First-principles data

1. Ni3CuSn2 in P-6m2: AM05 near-Fermi-level density of states (DOS, window half-width ≈ 0.2 eV) 0.438 states/eV per atom
2. NaCl-type RbBr, biaxially strained by -1% in the (001) plane: r²SCAN hole effective mass (harmonic mean over directions) 1.374 m0
3. Nd2NiO4 in I4/mmm, tetragonal: GGA-PBEsol mean atomic volume 12 Å³/atom; vs experiment: volume 12.96 Å³/atom (diffraction)
4. ordered Cd$_{0.5}$Hg$_{0.25}$Zn$_{0.25}$S in P3m1, P3m1-ordered, unlike-pair fraction 30%: GGA-PBEsol CBM effective mass 0.08 m0
5. alpha-AlLiO$_{2}$, uniaxial [1$\bar{1}$00] strain of +2.4%: GW (G₀W₀@PBE) theoretical minimum vertical band gap 8.627 eV
6. T′-phase CuLa$_{2}$O$_{4}$, uniaxial [100] strain of +1%: PBE+D3 theoretical band gap E$_{g}$ 0.0 eV
7. double perovskite NiMnY$_{2}$O$_{6}$: PBE+U formation energy per atom -2.9 eV atom⁻¹
8. ThCr2Si2-type Pd$_{2}$LaAs$_{2}$, biaxially strained by +2% in the (001) plane: r²SCAN (remark: without LO-TO splitting) highest optical phonon frequency at Γ 230 cm-1
9. CuAu-ordered Ga2AsSb in P-4m2, -1.2% biaxial strain in the (001) plane: MACE-MPA-0 (machine-learned potential) mean atomic volume 26 Å³/atom
10. NbTi$_{2}$CN$_{2}$ in P3m1: MACE-MPA-0 (machine-learned potential) elastic stiffness coefficient c$_{44}$ 194.1 GPa, Poisson's ratio ν$_{H}$ in the Hill approximation 0.257, v$_{L}$ (polycrystal) 8.917 km/s, transverse acoustic velocity v$_{T}$ in polycrystalline form 5.097 km/s, Debye temperature from elastic constants 778.3 K
11. VNbN$_{2}$ in Pmm2: GGA-PBE mean atomic volume 10 Å³/atom
12. ScGaAl2O6 in R3, +2.4% biaxial strain in the (10-10) plane: DFT-LDA theoretical minimum vertical band gap 4.291 eV
13. MgHf2O5 in Cmcm: GGA-PBEsol (remark: doubtful) hole effective mass (harmonic mean over directions) 1.006 m0
14. InMo$_{3}$S$_{3}$ in P6$_{3}$/m: PET-OMAD-S (machine-learned potential) frequency of the lowest Γ-point optical mode (negative values denote imaginary frequencies) 43.17 cm-1
15. Pb2STe in P4/nmm: mBJ theoretical minimum vertical band gap 0.814 eV
16. NbSiC$_{2}$ in P6$_{3}$mc, under 20 GPa: GGA-PBEsol (remark: without LO-TO splitting) highest optical phonon frequency at Γ 799 cm-1
17. Zr$_{3}$O in R32, +0.75% shear deformation between [0001] and [1$\bar{1}$00]: PET-MAD-S 1.6 (machine-learned potential) energy relative to the unstrained structure 0.255 meV/atom, shearing stress (τ) 0.576 GPa
18. NiCo$_{7}$ in Pmm2, biaxially strained by +0.75% in the (001) plane: WC net spin moment 1.5 μB/atom
19. ordered AlSb$_{0.5}$As$_{0.5}$ in P3m1: PET-OMat-S (machine-learned potential) frequency of the lowest Γ-point optical mode (negative values denote imaginary frequencies) 58.70 cm-1
20. hexagonal NiTe, uniaxial [0001] strain of -2%: GGA-PBEsol frequency of the lowest Γ-point optical mode (negative values denote imaginary frequencies) 94.19 cm-1
21. HfTi2NiSi4 in Pm: r²SCAN mean atomic volume 15 Å³/atom
22. SnNaCsF$_{6}$ in P3m1: SevenNet-l3i5 (machine-learned potential) mean atomic volume 19 Å³/atom; vs experiment: SnNaCsF6 (Pbcn): volume 17.40 Å³/atom (diffraction)
23. In$_{3}$CuAg$_{2}$Au$_{9}$ in P3m1: GGA-PBE formation energy per atom 0.0 eV atom⁻¹
24. MoHfN$_{2}$ in P$\bar{3}$m1: r²SCAN ⟨v$_{F}$⟩ 4.076 10⁵ m/s